DFT results

According to HSE06, PdS8Ti4 (I-4m2) has a computed smallest direct gap of 0.177 eV. At the HSE06 level, O4WZn(010) (P2_1/c) (slab thickness = 11.7 Å) shows a computed smallest direct gap of 3.993 eV. At the HISS level, BaBiLi(100) (P4/nmm) (slab thickness = 12.4 Å) shows a computed smallest direct gap of 1.361 eV. At the BEEF-vdW level, BiIrSe(001) (P2_1/c) (slab thickness = 9.5 Å) (remark: doubtful: the gap is so narrow that the bands may be crossed or inverted) shows a computed smallest direct gap of 0.180 eV. According to r²SCAN, Cd2CuInSe4(010) (Cm) (slab thickness = 8.4 Å) has a computed smallest direct gap of 0.990 eV. Measurements on bulk Cd2CuInSe4 (alloy, F-43m) find a band gap of 1.05 eV. At the HSE06 level, Ba2BrInO3(100) (P4/nmm) (slab thickness = 6.4 Å) shows a computed smallest direct gap of 2.488 eV. At the rSCAN level, Na3H2I (Immm) shows a computed smallest direct gap of 4.422 eV. At the HSE03 level, Pb4SSnTe4 (Cm) shows a computed smallest direct gap of 0.671 eV.